According to SCAN, Pb3 Sn1 (P-4m2) (remark: doubtful: it includes the strain energy of another functional's geometry) has an enthalpy of formation of 0.09 eV atom⁻¹.
According to PBE, C1 Nb1 P1 Ti1 (R3m) has an electronic DOS in a window of about ±0.2 eV centered on the Fermi energy of 0.369 states/eV per atom and an average band velocity magnitude at EF of 3.379 10⁵ m/s.
At the PBEsol level, Fe1 O6 Ru1 Sc2 (R3) shows a calculated electronic band gap of 0.00 eV.
According to PET-OMAD-S (machine-learned potential), Mg4 N4 Sn1 (P-43m) has a lowest ω_opt(Γ) (< 0 if imaginary) of 188.4 cm-1.
At the SevenNet-0 (machine-learned potential) level, Ge1 O8 Si1 Sn2 (Cmm2) (remark: without LO-TO splitting) shows an ω_max(Γ) of 793 cm-1.
At the PBEsol level, Pd6 Sc1 Ta1 (P4/mmm) (ε_[001] = +3%, uniaxial) shows a mean transverse strain ε_trans of -0.888 %.
According to r2SCAN, Ge1 P4 Si2 (P2₁/m) (ε_[001] = +3%, uniaxial) has a longest center-to-vertex distance in the Ge coordination polyhedron of 2.361 Å and a mean transverse strain ε_trans of -1.035 %.
According to PBE, beta-brass (CuZn) (Pm-3m) has a K0 of 114 GPa. In the lab, it shows a bulk modulus of 116 GPa.
At the LAK level, LuTaO4 (Cmmm) (remark: doubtful) shows a me* of 0.99 m_e.
According to PET-MAD-S 1.6 (machine-learned potential), In1 Li1 Pt1 Sn1 (F-43m) (remark: without LO-TO splitting) has an ω_max(Γ) of 288 cm-1.
At the PBE+U level, Na2CoFeF7 (Imma) shows a max. atomic spin moment ms of 4.410 Bohr magnetons.
According to SevenNet-0 (machine-learned potential), Cd3 Hg1 Te4 (Pm) (ε_[010] = -3%, uniaxial) has an atomic volume of 36.2 A^3/atom.
According to MACE-MPA-0+D3(BJ) (machine-learned potential), Mg2 Se3 Te3 Zn4 (P3m1) has an atomic volume of 26.8 A^3/atom.
At the r2SCAN level, anti-CdCl2-type Cs₂O (R-3m) (-2.25% (0001) biaxial strain, out-of-plane dimension fixed) shows a hole effective mass mh* harmonically averaged over directions of 2.133 m_e.
According to LDA, In3 Mg1 Pt2 (R3m) has an electronic DOS in a window of about ±0.2 eV centered on the Fermi energy of 0.448 states/eV per atom.
According to vdW-DF, C1 Ge4 Si3 Sn2 (R3m) (pressure: 6 GPa) has an electronic DOS in a window of about ±0.2 eV centered on the Fermi energy of 0.111 states/eV per atom.
According to HSE06, Ba4 Hf1 O12 Ti2 Zr1 (Amm2) (biaxial ε∥ = +2%, (100) plane) has a calculated direct band gap of 3.906 eV.
At the r2SCAN level, monoclinic SrC₂ shows a lowest ω_opt(Γ) (< 0 if imaginary) of 62.32 cm-1.
At the r2SCAN level, Cu3 Ir1 Nb4 (P4/mmm) (remark: doubtful: it includes the strain energy of another functional's geometry) shows an enthalpy of formation of -0.10 eV atom⁻¹.
At the PET-OMAD-S (machine-learned potential) level, Al3B5C (Amm2) (-3% biaxial strain in the (001) plane) shows an atomic volume of 8.0 A^3/atom.
According to PET-OMat-S (machine-learned potential), Bi1 O3 Rb1 (Pm-3m) (ε_[110] = -0.8%, uniaxial) has a strain energy of 0.440 meV per atom and a σ_uniaxial (tensile > 0) of -1.101 GPa.
According to SevenNet-0 (machine-learned potential), cubic SrTiO₃ has an atomic volume of 12.3 A^3/atom. Experiment gives it a volume of 11.85 Å³/atom (diffraction).
At the r2SCAN level, Ag5NiSn2 (Pm) shows an enthalpy of formation of 0.07 eV atom⁻¹.
At the r2SCAN level, Ge4 Si7 Sn1 (Cm) (ε_[010] = +2.25%, uniaxial) shows a unit-cell parameter a of 20.48 Å, a cell parameter along the b axis of 4.050 Å, a cell parameter along the c axis of 6.832 Å, a ρ of 3.758 g/cm^3, an average nearest-neighbor distance of 2.394 Å and a shortest Si nearest-neighbour distance of 2.335 Å.